When rhombohedral CuIn4Pt2 in R-3m is calculated with PET-OMAD-S (machine-learned potential), the lowest optical phonon at the zone centre (negative if imaginary) is 55.28 cm⁻¹.

We ran r2SCAN+rVV10 on tetragonal CoPdV2 in P4/mmm and found that its density of states within about 0.2 eV of the Fermi level is 0.993 states/eV per atom and its mean Fermi velocity is 3.464 10⁵ m/s.

We ran PBEsol+SOC on the (001) tetragonal Fe4Si2Zr surface in P42/mnm (t_film = 3.7 Å) and found that its net magnetic moment is 1.47 μB/atom.

When Mg2SiO4 (Pnma) is measured, the volume is 10.34 Å³/atom (diffraction). We ran HSE06 on orthorhombic magnesium orthosilicate in Fddd and found that its volume is 10.4 Å³/atom.